{"formula": "KBiF4", "sg": "I41/amd", "xc": "DFT (r2SCAN)", "density [g/cm³]": 5.532, "mean distance to the nearest neighbour [Å]": 2.435, "lattice constant a [Å]": 5.903, "lattice constant c [Å]": 11.17, "mean distance from the K site to its 8 nearest neighbours [Å]": 2.639}
{"formula": "Sr₆SnGeNF", "sg": "F4̄3m, cubic", "xc": "DFT (PBEsol)", "bulk modulus [GPa]": 41}
{"formula": "V₄Mo₃W", "sg": "Fmmm, orthorhombic", "xc": "hybrid DFT (HSE06)", "energy of formation [eV per atom]": -0.10}
{"formula": "Na3TeF", "sg": "Pm-3m", "case": "-2.4% biaxial strain in the (001) plane, other dimensions held", "xc": "DFT (r2SCAN)", "computed band gap [eV]": 3.21}
{"formula": "Cd₂SnPbBi₄", "sg": "I4̄, tetragonal", "xc": "WC", "remark": "doubtful: it includes the strain energy of another functional's geometry", "energy of mixing from CdSnBi2 and CdPbBi2 in the I-42d structure [meV/atom]": -0.113}
{"formula": "NbVB₂", "sg": "Pmc2₁, orthorhombic", "xc": "DFT (PBEsol)", "resistivity at 300 K [μΩ cm]": 13.6}
{"formula": "Ga5B2As4Sb3", "sg": "R3m", "xc": "DFT (LDA)", "density of states within about 0.4 eV of the Fermi level [states/eV per atom]": 0.076}
{"formula": "Cd₆S₅Te", "sg": "P3m1, trigonal", "xc": "PET-OMat-S (machine-learned potential)", "remark": "without LO-TO splitting", "top optical phonon [cm⁻¹]": 278}
{"formula": "MgIn₂S₄ (magnesium indium sulfide)", "sg": "I4̄2m, tetragonal", "case": "cell parameters taken from MgIn₂Se₄", "xc": "DFT (r2SCAN)", "remark": "without LO-TO splitting", "top optical phonon [cm⁻¹]": 303}
{"formula": "K₂TeS₃ (potassium thiotellurite)", "sg": "Cc, monoclinic", "xc": "PET-OMAD-S (machine-learned potential)", "bulk modulus [GPa]": 15}
{"formula": "AlZr₃Ti₂", "sg": "P4/mmm, tetragonal", "xc": "DFT (LDA)", "volume [Å³ per atom]": 18.8}
{"formula": "In₂Al₃As₃P₂", "sg": "R3m, rhombohedral", "case": "ε_biax = +1% in the (0001) plane, all other strains zero", "xc": "RS-DDH", "computed smallest direct gap [eV]": 1.930}
{"formula": "HfPd2In", "sg": "Fm-3m", "xc": "HISS", "density of states within about 0.2 eV of the Fermi level [states/eV per atom]": 0.426, "mean Fermi velocity [10⁵ m/s]": 6.017, "shear modulus (Hill average) [GPa]": 48.28, "Young's modulus (Hill average) [GPa]": 131.6, "elastic constant C11 [GPa]": 192.4, "elastic constant C12 [GPa]": 144.3}
{"formula": "RhSbS", "sg": "P2₁3, cubic", "xc": "DFT (PBEsol)", "remark": "without LO-TO splitting", "top optical phonon [cm⁻¹]": 341}
{"formula": "V3Ir5", "sg": "Amm2", "xc": "DFT (PBEsol)", "volume [Å³ per atom]": 13.5}
{"formula": "In₂GaAlSb₃As", "sg": "P1, triclinic", "case": "(001) plane strained biaxially by -2%", "xc": "DFT (LDA)", "volume [Å³ per atom]": 28.5}
{"formula": "Ti₂Ir₃Ga", "sg": "P4/mmm, tetragonal", "xc": "MACE-MPA-0 (machine-learned potential)", "lowest optical phonon at the zone centre (negative if imaginary) [cm⁻¹]": 71.60}
{"formula": "Cu2InGa", "sg": "P4/mmm", "case": "on the lattice of Ir2InGa", "xc": "vdW-DF-cx", "density of states within about 0.2 eV of the Fermi level [states/eV per atom]": 0.333, "mean Fermi velocity [10⁵ m/s]": 10.40}
{"formula": "Rb₂MgSiO₄", "sg": "I4̄2m, tetragonal", "xc": "DFT (r2SCAN)", "mean electron mass [electron masses]": 0.42}
{"formula": "NaBC", "sg": "P6̄m2, hexagonal", "xc": "DFT (PBEsol)", "energy of formation [eV per atom]": -0.03}
{"formula": "chalcopyrite copper aluminum diselenide", "sg": "I4̄2d, tetragonal", "case": "uniaxial strain ε = +0.75% along [110]", "xc": "hybrid DFT (HSE06)", "computed band gap [eV]": 2.26, "experiment": "unstrained CuAlSe2 (chalcopyrite, I-42d): band gap 2.67 eV"}
{"formula": "Pd7Sb", "sg": "Fm-3m", "xc": "hybrid DFT (HSE06)", "bulk modulus [GPa]": 171}
{"formula": "Zr₃Pt₆Fe₂Co", "sg": "C2/m, monoclinic", "xc": "PET-OMat-S (machine-learned potential)", "bulk modulus [GPa]": 174}
{"formula": "Ge₃CO₈", "sg": "C2, monoclinic", "xc": "DFT (PBEsol)", "remark": "without LO-TO splitting", "top optical phonon [cm⁻¹]": 1046}
{"formula": "Ti₃Ir₂NiInAl₂", "sg": "Amm2, orthorhombic", "xc": "DFT (PBEsol)", "remark": "without LO-TO splitting", "top optical phonon [cm⁻¹]": 355}
{"formula": "Cs₃Ag₂Cl₂Br₃", "sg": "I4/mmm, tetragonal", "xc": "hybrid DFT (HSE06)", "hole mass (harmonic mean over directions) [m_e]": 1.277}
{"formula": "Se (selenium)", "sg": "C2/m, monoclinic", "case": "at p = 1 GPa", "xc": "HSE06+D3(BJ)", "computed smallest direct gap [eV]": 0.848, "experiment": "Se (P3221) at ambient pressure: smallest direct gap 1.95 eV (at an unstated temperature)"}
{"formula": "In₄Al₂NSb₃As₂", "sg": "Pm, monoclinic", "xc": "PBEsol+D3(BJ)", "remark": "doubtful: it includes the strain energy of another functional's geometry", "energy of formation [eV per atom]": 0.02}
{"formula": "Cr₄Mg", "sg": "I4/m, tetragonal", "xc": "DFT (PBEsol)", "density of states within about 0.2 eV of the Fermi level [states/eV per atom]": 0.852, "shear modulus (Hill average) [GPa]": 55.95, "Young's modulus (Hill average) [GPa]": 152.8, "elastic constant C11 [GPa]": 246.6, "elastic constant C12 [GPa]": 170.9, "elastic constant C13 [GPa]": 126.7}
{"formula": "K₂PbSnCl₆", "sg": "R3, rhombohedral", "xc": "MACE-MPA-0 (machine-learned potential)", "bulk modulus [GPa]": 16}
{"formula": "Ti2P", "sg": "P-62m", "xc": "DFT (LDA)", "volume [Å³ per atom]": 14.0}
{"formula": "K2AuCl4", "sg": "P4/mmm", "xc": "DFT (PBEsol)", "remark": "doubtful: a missing or small moment may come from starting with too little spin, or none", "density of states within about 0.4 eV of the Fermi level [states/eV per atom]": 0.324}